First-principles data

rhombohedral Sn₃S₅Se (R3), 2D form, 1-layer-thick film
functional: HSE06@PBE
remark: doubtful
VBM depth below vacuum: 7.17 eV

rhombohedral palladium nickel silicide PdNiSi₄ (R-3m), (11-20) face, thickness t = 7.9 Å
functional: PBE
E_vac − E_F: 4.59 eV

monoclinic ordered FeTe₁.₅Se₀.₅ (Pm)
functional: HSEsol
calculated band gap: 1.07 eV

trigonal ordered Ta₀.₅Nb₀.₅C (P-3m1), Hf replacing Nb (HfNb), substituted fraction x = 1/8
functional: PBE
ΔE_sub: -0.51 eV

D1a WNi₄, (001) face, thickness t = 5.3 Å
functional: PBE
surface energy γ: 2.74 J/m2

monoclinic potassium thallium oxide KTlO (C2/m)
functional: PBEsol
static k value: 10.3

tetragonal intermetallic SrAl₄ (I4/mmm), (100) face, thickness t = 8.9 Å
functional: PBE
E_vac − E_F: 3.72 eV
experiment: SrAl4 (body-centred tetragonal, I4/mmm): work function = 3.05 eV (film, (001) face, UPS secondary electron cutoff)

orthorhombic ordered Si₀.₂₅Ge₀.₇₅O₂ (Immm), neutral missing Ge atom (VGe) (site 1 of 2), 36 atoms/cell
functional: WC
remark: doubtful: the moment doesn't fit the electron count, so bands are partly filled on this k-mesh
calculated largest energy gap near the Fermi level: 1.530 eV
calculated gap between the highest occupied and lowest unoccupied levels: 0.000 eV